jarosite (KFe3(SO4)2(OH)6): calculated and measured properties

Density
- calculated, r2SCAN+U: 3.12 g/cm³
- expt.: 3.09 g/cm³ (jarosite)

Curie-Weiss temperature
- calculated, r2SCAN+U: -445 K
- expt.: -800 K (jarosite)
- expt.: -828 K